DFT results

[DFT (PBEsol)] GaGeO3 (space group P-31m), -3.6% strain along the [11-20] axis, no transverse cell relaxation (remark: without LO-TO splitting): highest optical phonon frequency at Γ = 800 cm-1
[DFT (PBEsol)] ZnO (space group P63mc), -0.5% biaxial strain in the (11-20) plane (remark: without LO-TO splitting): highest optical phonon frequency at Γ = 544 cm-1
[hybrid DFT (HSE06)] NiB2 (space group Pmmn) (remark: without LO-TO splitting): highest optical phonon frequency at Γ = 935 cm-1
[DFT (r2SCAN)] Mg2Pd3As (space group R-3m) (remark: without LO-TO splitting): highest optical phonon frequency at Γ = 303 cm-1
[DFT (r2SCAN)] CsGaS2 (space group C2) (remark: without LO-TO splitting): highest optical phonon frequency at Γ = 395 cm-1
[hybrid DFT (HSE06)] delafossite silver indium oxide, [1-100] axis strained uniaxially by -1.2% (remark: without LO-TO splitting): highest optical phonon frequency at Γ = 619 cm-1 [measured: unstrained AgInO2 (3-layer polytype, R-3m): highest zone-centre phonon 614 cm⁻¹ (powder, Raman)]
[rVV10] HfZrS3Se (space group Pm) (remark: without LO-TO splitting): highest optical phonon frequency at Γ = 305 cm-1
[DFT (r2SCAN)] SrCaPBr (space group R3m) (remark: without LO-TO splitting): highest optical phonon frequency at Γ = 256 cm-1